Simulation summary

[r2SCAN] Th3Ba2CSb3 (P63/mcm, No. 193): volume per atom = 30.4 Å3/atom
[r2SCAN] NiTmC2 (Amm2, No. 38): volume per atom = 11.6 Å3/atom
[r2SCAN] ZrSiP (P4/nmm): volume per atom = 17.2 Å3/atom
[r2SCAN] ThBaP2 (P63/mmc, No. 194): volume per atom = 29.9 Å3/atom
[r2SCAN] Be26GeS27 (F-43m, No. 216): volume per atom = 14.9 Å3/atom
[r2SCAN] Pd3Te2Se6 (R-3, No. 148): volume per atom = 23.4 Å3/atom
[LDA] Pd3Pt3SiBi2 (P-62m, No. 189): volume per atom = 17.0 Å3/atom
[r2SCAN] Hg3Os4Zr3Hf3H (Imm2, No. 44), spin-unpolarized: volume per atom = 18.1 Å3/atom
[r2SCAN] AlTi2O (P63/mmc, No. 194), spin-unpolarized: volume per atom = 12.8 Å3/atom
[r2SCAN+rVV10] ReBiO5 (P-1, No. 2): volume per atom = 16.1 Å3/atom
[r2SCAN] Ga16Zn4HgGe3As24 (P2, No. 3): volume per atom = 22.9 Å3/atom
[r2SCAN] Ba2ZnTeF4 (Pm): volume per atom = 20.9 Å3/atom
[r2SCANh] Sr2GeAs2 (Pmc21, No. 26): volume per atom = 28.5 Å3/atom
[r2SCAN] Zr4SrC3N2 (R-3m, No. 166): volume per atom = 13.7 Å3/atom
[r2SCAN] IrSi2 (Pbca, No. 61): volume per atom = 15.0 Å3/atom
[r2SCAN+rVV10] monoclinic thallium gallium disulfide: volume per atom = 24.6 Å3/atom
[r2SCAN+rVV10] scheelite-type ZnCaF4: volume per atom = 12.4 Å3/atom [expt.: volume = 13.00 Å³/atom (diffraction)]
[r2SCAN] La2RuN3 (Immm): volume per atom = 15.5 Å3/atom
[HSE06] Sn4TiO10 (P-1, No. 2): volume per atom = 11.7 Å3/atom
[r2SCAN] Zn3Ge5Re4O6N10 (Cm, No. 8): volume per atom = 10.4 Å3/atom
[r2SCAN] Bi5Ni4Y6Rb3Se2 (R3m, No. 160): volume per atom = 31.1 Å3/atom
[r2SCAN] Hf2TaNbC4 (P2/m): volume per atom = 11.8 Å3/atom
[r2SCAN+rVV10] RbKNa2Bi2Si2O13C2 (P1, No. 1): volume per atom = 13.7 Å3/atom
[r2SCAN] HfNa2TeO6 (P-31c, No. 163): volume per atom = 13.6 Å3/atom
[r2SCAN] Ca3Y4F18 (I-43m): volume per atom = 12.4 Å3/atom
[r2SCAN] Ti7Zr5O24 (Pc, No. 7): volume per atom = 10.7 Å3/atom
[HSE06+D3] CuAg2PSe4 (I-4, No. 82): volume per atom = 22.4 Å3/atom
[r2SCAN+rVV10] ScBa2LiSi2 (P-4m2, No. 115): volume per atom = 27.8 Å3/atom
[r2SCAN+D4] AuY6Te5 (P-3m1, No. 164): volume per atom = 28.6 Å3/atom
[r2SCANh] LiAcMg7Zn15N16 (P3m1): volume per atom = 11.3 Å3/atom
[r2SCAN+U+rVV10] nickel nitrate (P-1, No. 2): volume per atom = 11.8 Å3/atom [expt.: Ni(NO3)2 (Pa-3): volume = 10.85 Å³/atom (diffraction)]
[r2SCAN+U+rVV10] W7TaMnCa7O32 (P1, No. 1): volume per atom = 12.5 Å3/atom